How well do first-principles methods describe Cs4Ni3F10 (Cmce)?

### Volume
| source | value | notes |
|---|---|---|
| r²SCAN+U | 17.94 Å³/atom | calculated |
| experiment | 18.05 Å³/atom | 293 K, diffraction |

### Néel temperature
| source | value | notes |
|---|---|---|
| r²SCAN+U | 16 K | calculated |
| experiment | 15 K | - |